Calculations on CdK2GeO4 (space group I-4, no. 82) with DFT (LDA) yield an effective mass of electrons of 0.38 m_e.

Calculations on corundum-type Ta2Mg4O9 with DFT-PBEsol yield an effective mass of electrons of 1.11 m_e.

Calculations on Li3GaN2 (lithium gallium nitride) (space group Ia-3, no. 206) (-2% biaxial strain in the (110) plane) with DFT-PBEsol yield an effective mass of electrons of 0.37 m_e.

With DFT-PBEsol, we obtain for K4Au2PBi (space group Amm2, no. 38) an effective mass of electrons of 0.33 m_e.

Calculations on Pb3Mg3Se2Te4 (space group Cm) with DFT-PBEsol yield an effective mass of electrons of 0.64 m_e.

Calculations on MoW2Se4Te2 (space group P3m1, no. 156) (+0.75% biaxial strain in the (0001) plane) with TASK yield an effective mass of electrons of 0.42 m_e.

With GLLB-SC, we obtain for Zn4S2SeTe (space group P3m1, no. 156) (-1% uniaxial strain along [0001]) an effective mass of electrons of 0.17 m_e.

Calculations on GaScN2 (space group P3m1, no. 156) (at 6 GPa) with DFT (LDA) yield an effective mass of electrons of 0.23 m_e.

With hybrid DFT (HSE06), we obtain for ZnCdMg2S4 (space group P3m1, no. 156) an effective mass of electrons of 0.24 m_e.

Calculations on calcite-type AlBO3 (space group R-3c) with DFT (r2SCAN) yield an effective mass of electrons of 1.00 m_e.

With hybrid DFT (HSE06), we obtain for Pb2SrBaSe4 (space group P2/m, no. 10) an effective mass of electrons of 0.24 m_e.

Calculations on MoSe2 (molybdenum diselenide) (space group P-6m2, no. 187) (at 1 GPa) with DFT (LDA) yield an effective mass of electrons of 0.61 m_e. Experiment gives MoSe2 (1H monolayer, P63/mmc) an electron mass of 0.8 m_e (monolayer, temperature dependence of Shubnikov-de Haas oscillation amplitude).